rhombohedral ZrSrN$_{2}$ (#166) | DFT (PBEsol) | crystal density: 6.010 g/cc | mean distance to the closest neighbouring atom: 2.353 angstrom | unit cell dimension a: 3.351 angstrom | unit-cell parameter c: 17.63 angstrom | average distance from the Zr site to its 6 nearest neighbors: 2.266 angstrom; vs expt.: a = 3.373, c = 17.676 Å (powder X-ray diffraction)
trigonal Al$_{2}$GaSb$_{3}$ (#164) | DFT (PBE) | crystal density: 5.606 g/cc | mean distance to the closest neighbouring atom: 2.878 angstrom | unit cell dimension a: 4.089 angstrom | unit-cell parameter c: 20.01 angstrom | average distance from the Sb site to its 6 nearest neighbors: 2.890 angstrom
rhombohedral Cu$_{7}$Mo$_{3}$Ti$_{3}$ (#160) | DFT (r2SCAN) | crystal density: 8.335 g/cc | mean distance to the closest neighbouring atom: 2.505 angstrom | unit cell dimension a: 4.795 angstrom | unit-cell parameter c: 26.30 angstrom | mean first-shell distance at the Cu site: 2.603 angstrom
monoclinic MnZnTe$_{2}$ (#8) | DFT (PBEsol) | crystal density: 5.487 g/cc | mean distance to the closest neighbouring atom: 2.626 angstrom | unit cell dimension a: 7.354 angstrom | b-axis length: 4.330 angstrom | unit-cell parameter c: 7.541 angstrom | β (conventional cell): 108.8 °
rhombohedral Zn$_{4}$CdSnO$_{6}$ (#146) | DFT (LDA) | crystal density: 6.390 g/cc | mean distance to the closest neighbouring atom: 1.991 angstrom | unit cell dimension a: 5.654 angstrom | unit-cell parameter c: 16.58 angstrom | average distance from the Sn site to its 4 nearest neighbors: 2.221 angstrom
Mo3Mn3IrAu (Pm) | DFT (LDA) | crystal density: 13.12 g/cc | mean distance to the closest neighbouring atom: 2.512 angstrom | unit cell dimension a: 5.360 angstrom | b-axis length: 4.216 angstrom | unit-cell parameter c: 5.391 angstrom | β (conventional cell): 119.0 °
rhombohedral ordered SnSe$_{0.5}$Te$_{0.5}$ (#166) | DFT (PBE) | crystal density: 6.126 g/cc | mean distance to the closest neighbouring atom: 3.078 angstrom | unit cell dimension a: 4.402 angstrom | unit-cell parameter c: 21.51 angstrom | average distance from the Sn site to its 6 nearest neighbors: 3.112 angstrom
hexagonal In$_{2}$Co$_{2}$AgAu (#187) | DFT (PBE) (remark: not the ground state) | crystal density: 10.45 g/cc | mean distance to the closest neighbouring atom: 2.624 angstrom | unit cell dimension a: 4.627 angstrom | unit-cell parameter c: 5.588 angstrom | average distance from the Co site to its 14 nearest neighbors: 2.985 angstrom
orthorhombic NaSe$_{2}$NbO$_{7}$ (#63) | r2SCAN+D3(BJ) | crystal density: 4.274 g/cc | mean distance to the closest neighbouring atom: 1.811 angstrom | unit cell dimension a: 10.85 angstrom | b-axis length: 7.585 angstrom | unit-cell parameter c: 7.283 angstrom | average distance from the Na site to its 4 nearest neighbors: 2.393 angstrom
Ba3SnTi2O9 (Cmmm) | DFT (r2SCAN) | crystal density: 6.465 g/cc | mean distance to the closest neighbouring atom: 2.154 angstrom | unit cell dimension a: 5.708 angstrom | b-axis length: 17.12 angstrom | unit-cell parameter c: 4.049 angstrom | average distance from the Sn site to its 6 nearest neighbors: 2.061 angstrom
CoAg (P2/m) | DFT (PBEsol) | crystal density: 10.13 g/cc | mean distance to the closest neighbouring atom: 2.593 angstrom | unit cell dimension a: 4.717 angstrom | b-axis length: 2.659 angstrom | unit-cell parameter c: 8.882 angstrom | β (conventional cell): 101.0 °
monoclinic ordered PdSi$_{0.25}$Ge$_{0.75}$ (#6) | DFT (PBEsol) | crystal density: 8.990 g/cc | mean distance to the closest neighbouring atom: 2.473 angstrom | unit cell dimension a: 5.734 angstrom | b-axis length: 3.489 angstrom | unit-cell parameter c: 6.201 angstrom | β (conventional cell): 90.05 °
fcc Ru | DFT (PBEsol) | crystal density: 12.56 g/cc | mean distance to the closest neighbouring atom: 2.663 angstrom | unit cell dimension a: 3.767 angstrom | average distance from the Ru site to its 12 nearest neighbors: 2.663 angstrom; vs expt.: Ru (hcp, P63/mmc): density = 12.41 g/cm³ (298 K, uncertain)
rhombohedral TiSiCSn (#160) | rev-vdW-DF2 | crystal density: 5.256 g/cc | mean distance to the closest neighbouring atom: 2.172 angstrom | unit cell dimension a: 3.104 angstrom | unit-cell parameter c: 23.48 angstrom | average distance from the Ti site to its 7 nearest neighbors: 2.961 angstrom
monoclinic ordered Ta$_{0.5}$Nb$_{0.5}$P (#8) | DFT (PBE) | crystal density: 8.714 g/cc | mean distance to the closest neighbouring atom: 2.498 angstrom | unit cell dimension a: 17.59 angstrom | b-axis length: 3.430 angstrom | unit-cell parameter c: 6.561 angstrom | β (conventional cell): 104.1 °
monoclinic ScAuO$_{3}$ (#15) | DFT (PBE) | crystal density: 7.210 g/cc | mean distance to the closest neighbouring atom: 2.034 angstrom | unit cell dimension a: 3.979 angstrom | b-axis length: 10.70 angstrom | unit-cell parameter c: 6.536 angstrom | β (conventional cell): 106.3 °
chalcopyrite InLiSe$_{2}$ (#122) | DFT (PBEsol) | crystal density: 4.504 g/cc | mean distance to the closest neighbouring atom: 2.543 angstrom | unit cell dimension a: 5.944 angstrom | average distance from the Li site to its 4 nearest neighbors: 2.526 angstrom; vs expt.: a = 5.807, c = 11.81 Å (powder); InLiSe2 (orthorhombic, Pna21): density = 4.47 g/cm³
monoclinic Zn$_{2}$CdSnO$_{4}$ (#6) | DFT (PBEsol) | crystal density: 6.419 g/cc | mean distance to the closest neighbouring atom: 2.028 angstrom | unit cell dimension a: 5.563 angstrom | b-axis length: 3.394 angstrom | unit-cell parameter c: 5.871 angstrom | β (conventional cell): 96.44 °
Cs2ZrI6 (Fm-3m), -0.8% biaxial strain in the (001) plane | DFT (PBEsol) | crystal density: 4.894 g/cc | mean distance to the closest neighbouring atom: 3.110 angstrom | min. I–1NN distance: 2.842 angstrom | maximum first-shell bond length around iodine: 2.850 angstrom | lattice strain Δd/d$_{0}$ of the (001) planes: 0.797 %
hexagonal CuPt (#187) | DFT (PBE) | crystal density: 15.28 g/cc | mean distance to the closest neighbouring atom: 2.685 angstrom | unit cell dimension a: 2.733 angstrom | unit-cell parameter c: 4.346 angstrom | minimum nearest-neighbour distance for Pt: 2.685 angstrom; vs expt.: CuPt (hongshiite, R-3m): density = 15.75 g/cm³
TiO2 (Fd-3m) | DFT (r2SCAN) | crystal density: 3.612 g/cc | mean distance to the closest neighbouring atom: 1.970 angstrom | unit cell dimension a: 8.375 angstrom | average distance from the Ti site to its 6 nearest neighbors: 1.970 angstrom; vs expt.: TiO2 (rutile, P42/mnm): density = 4.25 g/cm³ (synthetic)
cubic NbAgO$_{3}$ (#227) | DFT (PBE) | crystal density: 5.681 g/cc | mean distance to the closest neighbouring atom: 2.126 angstrom | unit cell dimension a: 10.52 angstrom | average distance from the Nb site to its 6 nearest neighbors: 1.988 angstrom; vs expt.: NbAgO3 (phase not stated): density = 6.8 g/cm³ (theoretical (X-ray) density)
GaNbS2Se2 (P3m1) | PBE+D3(BJ) | crystal density: 5.457 g/cc | mean distance to the closest neighbouring atom: 2.497 angstrom | unit cell dimension a: 3.398 angstrom | unit-cell parameter c: 11.71 angstrom | average distance from the Ga site to its 6 nearest neighbors: 2.535 angstrom
beta-RhLiO$_{2}$ | DFT (PBE) | crystal density: 5.994 g/cc | mean distance to the closest neighbouring atom: 2.110 angstrom | unit cell dimension a: 8.567 angstrom | average distance from the Rh site to its 6 nearest neighbors: 2.077 angstrom